compound  symmetry  case  lab value  functional  remark  result
As5P  -  sheet, +1.5% biaxial strain in its plane  -  LDA  doubtful  ionization energy 4.4 eV
orthorhombic BiNbO₄  No. 36  -  BiNbO4 (Pnna): highest zone-centre phonon = 894 cm⁻¹ (powder, Raman scattering at room temperature)  PBEsol  without LO-TO splitting  highest zone-center phonon frequency 858 cm-1
rhombohedral Y₂Ru₃Li  No. 166  -  -  PBEsol  -  theoretical band gap 0.0 eV
IrAlO4  Cmmm  -  -  HSEsol  -  theoretical band gap 0.0 eV
Ba3TaO6  C2/m  -  -  TPSS  doubtful: it includes the strain energy of another functional's geometry  formation energy -2.7 eV/atom
tetragonal NiCo₃Al₄  No. 123  -  -  WC  doubtful: it includes the strain energy of another functional's geometry  formation energy -0.6 eV/atom
Al3Sc2In2N7  I4/mmm  -0.75% biaxial strain in the (001) plane  -  r2SCAN  -  strain normal to the (001) plane 0.606 %
tetragonal Ti₈Cd  No. 139  -  -  PBEsol  -  volume 17 Å³/atom
tetragonal CeYNi₂Bi₂  No. 115  -  -  r2SCAN  -  density of states within about 0.2 eV of the Fermi level 0.340 states/eV per atom; spin polarisation near the Fermi level 69.12 %; largest spin moment on one atom 0.881 μB
Zn4Sn2S3Se3  Cm  -  -  BLYP  -  mean electron effective mass 1.20 m_e
orthorhombic Ta₄PtCu₃Al₄  No. 38  at 10 GPa  -  OFR2  -  density of states within about 0.4 eV of the Fermi level 0.588 states/eV per atom
trigonal SrRuTeO₆  No. 149  -  -  r2SCAN  -  hole mass (harmonic mean over directions) 1.761 m_e; largest spin moment on one atom 1.300 μB
tetragonal Ti₂MnFeNi₂Al₂  No. 115  -  -  PBEsol  -  density 6.438 g/cm³; mean distance to the nearest neighbour 2.510 Å; lattice constant a 4.099 Å; lattice constant c 5.801 Å; mean distance from the Ni site to its 8 nearest neighbours 2.511 Å
hexagonal B₂F₃I₃  No. 174  at 1 GPa  -  SevenNet-l3i5+D3(BJ) (machine-learned potential)  -  volume 25 Å³/atom
Li2KICl2  I-42m  -  -  PBEsol  doubtful  hole mass (harmonic mean over directions) 1.972 m_e
monoclinic C₃HBrTe₃  No. 14  at 4 GPa  -  r2SCAN+D3(BJ)  -  volume 20 Å³/atom
tetragonal TbPdAl₅  No. 123  -  -  PBEsol  -  formation energy -0.6 eV/atom
monoclinic RbLiAg₂Se₂  No. 12  -  -  r2SCAN  -  theoretical band gap 2.3 eV
Cs2LiCrH6  P-3m1  on the lattice of Rb2LiCrH6  -  WC  -  net magnetic moment 0.3 μB/atom
tetragonal MnAl₃  No. 136  +0.8% biaxial strain in the (001) plane  -  PBEsol  -  density of states within about 0.4 eV of the Fermi level 0.387 states/eV per atom; spin polarisation near the Fermi level 20.61 %; largest spin moment on one atom 0.971 μB; energy relative to the unstrained cell 0.841 meV/atom; mean in-plane stress, positive in tension 1.180 GPa
trigonal TlGeP  No. 156  -  -  rSCAN  -  density of states within about 0.2 eV of the Fermi level 0.029 states/eV per atom
rhombohedral Mg₃Y₄Sn  No. 166  -2.4% uniaxial strain along [11-20], other dimensions held  -  r2SCAN  -  density of states within about 0.2 eV of the Fermi level 0.670 states/eV per atom; energy relative to the unstrained cell 5.283 meV/atom; uniaxial stress, positive in tension -2.712 GPa
orthorhombic Pt₅Ge  No. 65  -  -  PET-OMat-S (machine-learned potential)  -  volume 16 Å³/atom
tetragonal Ni₂AuCuIn₈  No. 89  -  -  HSEsol  -  theoretical band gap 0.0 eV
rhombohedral RbRhS₂  No. 166  -  -  r2SCAN  -  bulk modulus 71 GPa
monoclinic Ag₃Cd₂SbO₆  No. 12  on the lattice of Ag3Cd2BiO6  -  r2SCAN-L  -  theoretical smallest direct gap 0.377 eV
Cu6PbWTe8  F-43m  -  -  r2SCAN  -  volume 28 Å³/atom
rhombohedral Sn₃CuPd₂  No. 167  -  -  SevenNet-l3i5 (machine-learned potential)  -  shear modulus (Hill average) 14.04 GPa; Young's modulus (Hill average) 40.06 GPa; elastic constant C11 104.6 GPa; elastic constant C12 96.96 GPa; elastic constant C13 70.27 GPa; elastic constant C33 130.4 GPa
tetragonal MgLa₂Li₃Al₄  No. 115  -  -  r2SCAN  -  density of states within about 0.2 eV of the Fermi level 0.720 states/eV per atom
Cs2Rb2AuBr2Cl  P2/m  -  -  vdW-DF3-opt2  doubtful  hole mass (harmonic mean over directions) 1.485 m_e
monoclinic BiP  No. 12  at 0.5 GPa  -  HSE06  doubtful  mean Fermi velocity 14.28 10⁵ m/s
tetragonal Ni₃Pt₄Cu  No. 123  -  -  r2SCAN  doubtful  shear modulus (Hill average) 91.38 GPa; Young's modulus (Hill average) 241.8 GPa; elastic constant C11 365.5 GPa; elastic constant C12 146.2 GPa; elastic constant C13 188.6 GPa; elastic constant C33 276.6 GPa